Simulation summary

CaPdNiP<sub>2</sub> (calcium palladium nickel phosphide) (F222, orthorhombic); r²SCAN; electronic DOS in a window of about ±0.4 eV centered on the Fermi energy: 0.447 states/eV per atom
zinc-blende MgSe (F-43m, cubic), (111) in-plane biaxial strain of +2.4%, no out-of-plane cell relaxation; PBEsol+D3(BJ); elastic strain energy: 10.07 meV per atom; average in-plane stress (tensile positive): 2.575 GPa
Y<sub>3</sub>NiIn<sub>2</sub>Al<sub>3</sub> intermetallic (P-62m, hexagonal); GGA-PBEsol; calculated energy band gap: 0.00 eV
Pb<sub>3</sub>C<sub>2</sub>Ge (Cm, monoclinic); rev-vdW-DF2; electronic DOS in a window of about ±0.4 eV centered on the Fermi energy: 0.184 states/eV per atom
KCuTe (potassium copper telluride) (P-6m2, hexagonal); GGA-PBEsol; C13: 9.74 GPa; C33: 39.05 GPa; C44: 12.27 GPa; Poisson's ratio (Voigt–Reuss–Hill average): 0.252; longitudinal sound velocity v<sub>l</sub> (polycrystalline): 3.629 km s⁻¹; polycrystalline shear wave velocity: 2.090 km s⁻¹
AgCuIn<sub>2</sub>S<sub>4</sub> (silver copper indium sulfide) (I-42m, tetragonal); r²SCAN; ΔH<sub>f</sub>: -0.62 eV per atom
AgAsO<sub>2</sub> (P2<sub>1</sub>/m, monoclinic); r²SCAN (remark: doubtful: it relaxed to a cell whose proportions differ from the given one's by over 8%); ΔH<sub>f</sub>: -0.77 eV per atom
AlCuCOCl<sub>4</sub> (P-1, triclinic), -0.5% strain applied along the [100] axis; LDA; atomic volume: 21.0 Å³/atom; vs lab value: unstrained AlCuCOCl4 (P-1): volume 24.41 Å³/atom (298 K, diffraction)